Simulation summary

| crystal | symmetry | measured | functional | remark | result |
|---|---|---|---|---|---|
| ScTiSn | P4/nmm, No. 129 | - | r2SCAN meta-GGA | - | largest atomic moment 0.81 μB; magnetisation 0.00 T; size of the spin polarisation at Fermi level 0.00 %; lead of parallel spins over the best other order -4 meV per magnetic atom |
| In2VTe4 | P-3m1, No. 164 | - | r2SCAN+rVV10 | the magnetic order is undecided | largest atomic moment 2.60 μB; magnetisation 0.00 T; lead of parallel spins over the best other order -1 meV per magnetic atom |
| VO2(B) | C2/m | - | r2SCANh | the magnetic order is undecided | largest atomic moment 0.86 μB; magnetisation 0.34 T |
| GdTeBr | Pmmn, No. 59 | - | r2SCAN meta-GGA | - | largest atomic moment 6.99 μB; magnetisation 0.00 T; lead of parallel spins over the best other order -4 meV per magnetic atom |
| chromium sulfide bromide (CrSBr) | Pmmn, No. 59 | ordered moment 3.09 μB (orthorhombic FeOCl-type, for Cr, 1.8 K, neutron powder diffraction), saturation moment per atom 0.9167 μB (orthorhombic layered van der Waals, single crystal, in a saturating field, magnetization) | r2SCAN+rVV10 | the magnetic order is undecided | largest atomic moment 2.78 μB; magnetisation 0.52 T; lead of parallel spins over the best other order 0.0 meV per magnetic atom |
| Y4CoSe3 | P2/c, No. 13 | - | r2SCAN meta-GGA | - | largest atomic moment 0.91 μB; magnetisation 0.00 T; lead of parallel spins over the best other order -155 meV per magnetic atom |
| Gd2Co7-type La2Ni7 | - | La2Ni7 (P63/mmc): saturation moment per atom 0.06778 μB (polycrystal, in a saturating field, 5 K, magnetisation to 9 T); La2Ni7 (hexagonal Ce2Ni7 type, P63/mmc): ordered moment 0.12 μB (single crystal, for Ni, magnetization) | r2SCAN meta-GGA | the magnetic order is undecided | largest atomic moment 0.46 μB; magnetisation 0.12 T; size of the spin polarisation at Fermi level 42 %; lead of parallel spins over the best other order 1 meV per magnetic atom |
| BaMn2Fe4O11 | P6_3/mmc, No. 194 | - | r2SCAN+U | - | largest atomic moment 3.95 μB; magnetisation 0.24 T; lead of parallel spins over the best other order -99 meV per magnetic atom |
| Co4Ni15Ge | P4/mmm, No. 123 | - | r2SCAN meta-GGA | the magnetic order is undecided | largest atomic moment 2.10 μB; magnetisation 0.97 T; size of the spin polarisation at Fermi level 70 %; lead of parallel spins over the best other order 2 meV per magnetic atom |
| Lu7Ru2S2 | Imm2, No. 44 | - | r2SCAN meta-GGA | the magnetic order is undecided | largest atomic moment 0.06 μB; magnetisation 0.04 T; size of the spin polarisation at Fermi level 9 % |
| TcZn8Si7Sb16 | I-4, No. 82 | - | GGA-PBEsol | - | largest atomic moment 0.35 μB; magnetisation 0.00 T; size of the spin polarisation at Fermi level 0.00 %; lead of parallel spins over the best other order -13 meV per magnetic atom |
| Hf4Co2In5 | Pbam, No. 55 | - | r2SCAN meta-GGA | - | largest atomic moment 1.06 μB; magnetisation 0.00 T; size of the spin polarisation at Fermi level 0.00 %; lead of parallel spins over the best other order -43 meV per magnetic atom |
| Mg2Co2I | P6_3/mmc, No. 194 | - | r2SCAN meta-GGA | - | largest atomic moment 1.56 μB; magnetisation 0.00 T; size of the spin polarisation at Fermi level 0.00 %; lead of parallel spins over the best other order -5 meV per magnetic atom |
| VSi17N24 | Pm | - | r2SCAN meta-GGA | the magnetic order is undecided | largest atomic moment 0.75 μB; magnetisation 0.03 T; lead of parallel spins over the best other order 0.0 meV per magnetic atom |
| CrNi6In | P4/mmm, No. 123 | - | r2SCAN meta-GGA | the magnetic order is undecided | largest atomic moment 2.33 μB; magnetisation 0.17 T; size of the spin polarisation at Fermi level 80 %; lead of parallel spins over the best other order 2 meV per magnetic atom |
| Ba2GdMoO6 | I4/m, No. 87 | - | r2SCAN meta-GGA | - | largest atomic moment 6.85 μB; magnetisation 0.62 T; lead of parallel spins over the best other order 12 meV per magnetic atom |
| Ag2P3O9 | P6_3/mcm, No. 193 | - | r2SCAN meta-GGA | the magnetic order is undecided | largest atomic moment 0.29 μB; magnetisation 0.06 T; size of the spin polarisation at Fermi level 96 %; lead of parallel spins over the best other order 0.0 meV per magnetic atom |
| Al16CrSn7O32 | Cm | - | r2SCAN meta-GGA | the magnetic order is undecided | largest atomic moment 3.11 μB; magnetisation 0.06 T; lead of parallel spins over the best other order 0.0 meV per magnetic atom |
| UZr4N5 | I4/m | - | r2SCAN meta-GGA | the magnetic order is undecided | largest atomic moment 0.61 μB; magnetisation 0.00 T; size of the spin polarisation at Fermi level 0.00 %; lead of parallel spins over the best other order -1 meV per magnetic atom |
| inverse trirutile Cr2WO6 | - | ordered moment 2.1 μB (tetragonal, for Cr, neutron diffraction) | r2SCAN+U | - | largest atomic moment 2.40 μB; magnetisation 0.00 T; lead of parallel spins over the best other order -10 meV per magnetic atom |
| Ta4Fe3 | P6/mmm, No. 191 | - | r2SCAN meta-GGA | - | largest atomic moment 2.09 μB; magnetisation 0.54 T; size of the spin polarisation at Fermi level 23 %; lead of parallel spins over the best other order 11 meV per magnetic atom |
| Ba2NiOsO6 | P-3m1, No. 164 | ordered moment 1.47 μB (for Ni, 5 K, neutron powder diffraction), saturation moment per atom 0.071 μB (powder, 5 K, SQUID isothermal magnetization) | r2SCAN meta-GGA | the magnetic order is undecided | largest atomic moment 1.73 μB; magnetisation 0.23 T; size of the spin polarisation at Fermi level 100 %; lead of parallel spins over the best other order -5 meV per magnetic atom |
| CrNi5 | C2/m | - | r2SCAN+rVV10 | the magnetic order is undecided | largest atomic moment 2.35 μB; magnetisation 0.00 T; size of the spin polarisation at Fermi level 0.00 %; lead of parallel spins over the best other order -3 meV per magnetic atom |
| Sr11Mg2Si10 | C2/m, No. 12 | - | r2SCAN meta-GGA | the magnetic order is undecided | largest atomic moment 0.11 μB; magnetisation 0.02 T; size of the spin polarisation at Fermi level 22 % |
| CrMoO4 | Cmmm, No. 65 | - | r2SCAN meta-GGA | - | largest atomic moment 2.33 μB; magnetisation 0.00 T; lead of parallel spins over the best other order -32 meV per magnetic atom |
| Fe8Al | I4/mmm, No. 139 | - | r2SCAN meta-GGA | - | largest atomic moment 2.77 μB; magnetisation 2.24 T; size of the spin polarisation at Fermi level 47 %; lead of parallel spins over the best other order 218 meV per magnetic atom |
| BaMnAsF | P4/nmm, No. 129 | ordered moment 3.65 μB (tetragonal ZrCuSiAs-type, for Mn, 4 K, neutron powder diffraction) | r2SCAN+rVV10 | - | largest atomic moment 3.99 μB; magnetisation 0.00 T; lead of parallel spins over the best other order -436 meV per magnetic atom |
| Sc9Al3N2 | P-3m1 | - | r2SCAN meta-GGA | the magnetic order is undecided | largest atomic moment 0.11 μB; magnetisation 0.08 T; size of the spin polarisation at Fermi level 37 %; lead of parallel spins over the best other order 4 meV per magnetic atom |
| Ba2GaGe | Amm2, No. 38 | - | r2SCAN+rVV10 | the magnetic order is undecided | largest atomic moment 0.10 μB; magnetisation 0.05 T; size of the spin polarisation at Fermi level 14 % |
| Li2MnSnO4 | I-4m2, No. 119 | - | r2SCAN meta-GGA | - | largest atomic moment 4.11 μB; magnetisation 0.00 T; lead of parallel spins over the best other order -59 meV per magnetic atom |
| olivine-type NaGdGeO4 | - | saturation moment per atom 1.01 μB (polycrystal, in a saturating field, 0.4 K, saturation magnetisation in fields up to 7 T) | PBE0 | the magnetic order is undecided | largest atomic moment 6.86 μB; magnetisation 0.00 T; lead of parallel spins over the best other order 0.0 meV per magnetic atom |
| LuCoGa | Pnma | - | r2SCAN+rVV10 | - | largest atomic moment 1.30 μB; magnetisation 0.00 T; size of the spin polarisation at Fermi level 0.00 %; lead of parallel spins over the best other order -66 meV per magnetic atom |